With r²SCAN0, we obtain for α-magnesium bismuthide in P3̄m1 a cell parameter a of 4.644 Å and a lattice constant c of 7.357 Å. As measured, Mg3Bi2 (P-3m1) has a = 4.675, c = 7.416 Å (La2O3 type, low-temperature alpha form).
Calculations on β-iron monoboride (geometry: r2SCAN) with RPA yield a binding energy per atom relative to free atoms of 5.15 eV atom⁻¹.
Calculations on Sr₂CaWO₆ in P2₁/c with DFT-HSE06 yield an average volume per atom of 14 Å³ per atom. When Sr2CaWO6 (P21/c) is measured, the volume is 13.84 Å³/atom (293 K, diffraction).
With PET-MAD, Reuss's bound at 300 K, on a structure that the potential relaxed and DFT didn't, we obtain for NaCl-type yttrium antimonide a bulk modulus B0 of 57 GPa. In experiments on it, the bulk modulus is 58 GPa (synchrotron powder X-ray diffraction under pressure).
With AM05, we obtain for orthorhombic perovskite lanthanum scandate a cell parameter a of 5.771 Å, a b of 8.054 Å and a lattice constant c of 5.642 Å. In experiments on LaScO3 (Pnma), a = 5.794, b = 8.095, c = 5.678 Å (295 K, on the paper's own axes).
Calculations on zinc-blende InP in F-43m (on the r2SCAN+rVV10 structure) with an optimally tuned hybrid with spin-orbit coupling yield a calculated direct gap Eg^dir of 1.39 eV. Measurements on it find a band gap of 1.35 eV (cubic (-43m)).
With vdW-DF-cx, we obtain for cubic zirconium dioxide an average volume per atom of 11 Å³ per atom. In experiments on it, the volume is 11.34 Å³/atom (diffraction).
With PBE+D3, we obtain for B35 iron germanide a cell parameter a of 4.919 Å and a lattice constant c of 4.003 Å. When FeGe (P6/mmm) is measured, a = 4.993, c = 4.053 Å (B35 (CoSn-type) kagome, single crystal, 270 K, synchrotron single-crystal XRD).
With SCAN, we obtain for MnSO4 in Cmcm an average volume per atom of 12 Å³ per atom. As measured, MnSO4 (Cmcm) has a volume of 12.09 Å³/atom (diffraction).
Calculations on Y2Mo4O15 in P21/c with revPBE+D3 (remark: D3 may have made this false) yield a ΔHf of -2.3 eV atom⁻¹.
With vdW-DF2, we obtain for thallium vanadium sulfide in I4̄3m a calculated direct gap Eg^dir of 1.89 eV. In the lab, it shows a band gap of 1.76 eV (cubic, photoconductivity).
Calculations on neodymium phosphate in P2₁/c with vdW-DF-cx yield an average volume per atom of 12 Å³ per atom. In the lab, NdPO4 (P21/c) shows a volume of 12.14 Å³/atom (diffraction).